Calculated properties

At the DFT (PBEsol) level, moganite (SiO2) shows a formation energy of -2.88 eV/atom. Measurements on SiO2 (phase not stated) find a formation enthalpy of -217.7 kcal/mol (298 K, crystalline).
At the DFT-LDA level, a sheet of ZrSe3 (P2_1/m) (2 layers thick) shows a work function of 5.39 eV.
According to SevenNet-0 (machine-learned potential), the (0001) facet of alpha-quartz GeO2 (film 5.8 angstroms in thickness) has a surface energy of 1.55 J/m2.
According to DFT (r2SCAN), HInO2 (Pmn2_1) has a formation energy of -1.58 eV/atom.
According to hybrid DFT (HSE06), the (100) facet of SnMg2SiN4 (I-4) (film 4.7 angstroms in thickness) has an electron affinity of 3.39 eV.
At the DFT (PBE) level, Zn2Mg2Si4P3N5 (P1) shows a mean distance from P to its 2 nearest neighbours of 2.235 Å.
At the DFT (PBEsol) level, the (11-20) facet of wurtzite ZnS (film 9.5 angstroms in thickness) shows a computed smallest direct gap of 2.624 eV. As measured, bulk ZnS (2H, P63mc) has a band gap of 3.91 eV (2 K, gap at Gamma).
According to HSEsol, a sheet of 1T-SnSe2 (P-3m1) (2 layers) has an ionization potential of 6.51 eV.
At the r²SCAN+D3(BJ) level, matlockite-type BiOI shows a computed widest gap near the Fermi level of 1.927 eV and a computed gap between filled and empty levels of 1.927 eV. Experimentally, it has a band gap of 1.76 eV.
At the HSEsol level, rock salt BaO shows a computed band gap of 3.14 eV. Experimentally, it has a band gap of 4.2 eV (single crystal).
According to HSE06@PBE, phosgenite-type Pb2CO3Br2 has a computed widest gap near the Fermi level of 3.749 eV and a computed gap between filled and empty levels of 3.749 eV.
At the DFT (r2SCAN) level, ZrHf4C5 (Immm) shows a formation energy of -1.16 eV/atom.
According to PET-OMat-S (machine-learned potential), the (110) facet of NbAs2 (I4/mmm) (film 9.6 angstroms in thickness) has a surface energy of 0.72 J/m2.
At the BLYP level, the (010) facet of WNb (Cmmm) (film 9.1 angstroms in thickness) shows a work function of 3.73 eV.
According to MACE-MPA-0 (machine-learned potential), the (0001) facet of Ru3Mo (P6_3/mmc) (film 10.7 angstroms in thickness) has a surface energy of 2.51 J/m2.
At the DFT (PBEsol) level, the neutral C vacancy in Ta4CN (P-3m1) (24 atoms per supercell) shows a density of states within about 0.4 eV of the Fermi level of 0.465 states/eV per atom.
At the WC level, Ti on the Sb site in a sheet of SnSb2Te4 (1 in every 8 substituted) (remark: doubtful) shows a computed widest gap near the Fermi level of 0.520 eV.
According to DFT (PBE), the (010) facet of Ba3P4 (Fdd2) (film 13.8 angstroms in thickness) has a surface energy of 0.45 J/m2.
At the DFT (PBE) level, the (110) facet of CsCl-type CsI (Pm-3m) (film 16.5 angstroms in thickness) shows an electron affinity of 1.59 eV. When CsI (Pm-3m) is measured, the electron affinity is 0.1 eV.
At the DFT (PBE) level, Zn3Cd2O5 (Imm2) shows a formation energy of -1.30 eV/atom.
At the PBE+SOC level, the (100) facet of β-Sn (I4_1/amd) (film 8.7 angstroms in thickness) (remark: doubtful: it includes the strain energy of another functional's geometry) shows a surface energy of 0.42 J/m2. Measurements on Sn (I41/amd) find a mean surface energy of 0.673 J/m² (at melting point, in vacuum, zero creep).
According to hybrid DFT (HSE06), the neutral As vacancy in zinc blende InAs (32 atoms per supercell) has a computed widest gap near the Fermi level of 0.825 eV, a computed gap between filled and empty levels of 0.000 eV, a net spin moment of the cell of 1 μB and a largest spin moment on one atom of 0.024 μB. Experiment gives undoped InAs (F-43m) a band gap of 0.35 eV (bulk).
At the DFT (r2SCAN) level, a neutral O vacancy in MgZnO2 (R-3m) (under -3% of biaxial strain in the (0001) plane ({111} on the underlying cubic axes), 28-atom cell) shows a computed widest gap near the Fermi level of 3.217 eV and a computed gap between filled and empty levels of 3.217 eV. In experiments on MgZnO2 (alloy, P63mc), the band gap is 4.5 eV (film).
At the DFT (PBE) level, the (0001) surface of Ru3Ga (P63/mmc) (6.5 Å film) shows a work function of 4.78 eV.